When hexagonal VS₂ (#186) is calculated with r2SCAN+rVV10 (remark: not the ground state; doubtful; without LO-TO splitting), the highest zone-center phonon is 453 cm⁻¹. Experimentally, VS2 (P-3m1) has a highest zone-centre phonon of 390 cm⁻¹ (powder, 5 K, far-infrared absorption in a CsI pellet).
When orthorhombic Rh₂CdHg₃ (#65) (+3% uniaxial strain along [010]) is calculated with DFT-PBEsol, the lowest optical phonon at the zone centre (negative if imaginary) is 60.21 cm⁻¹.
We ran DFT-PBEsol on cubic SrLa₂Se₄ (#227) and found that its formation energy is -1.9 eV per atom.
When trigonal NiWTe (#156) is calculated with rVV10 (remark: without LO-TO splitting), the highest zone-center phonon is 184 cm⁻¹.
When hexagonal ReIn (#191) (on the lattice of MnIn) is calculated with DFT-PBEsol (remark: without LO-TO splitting), the highest zone-center phonon is 265 cm⁻¹.
When tetragonal Zn₄SeS₂Te (#82) (-2% biaxial strain in the (100) plane) is calculated with DFT-PBEsol, the energy relative to the unstrained cell is 4.719 meV/atom and the mean in-plane stress, positive in tension is -1.757 GPa.
When Mg2Zn3STe4 (R3m) is calculated with hybrid DFT (HSE06), the computed band gap is 2.1 eV.
We ran hybrid DFT (HSE06) on LaCu2B2C (I4/mmm) (on the lattice of LaIr2B2C) and found that its density of states within about 0.2 eV of the Fermi level is 0.341 states/eV per atom.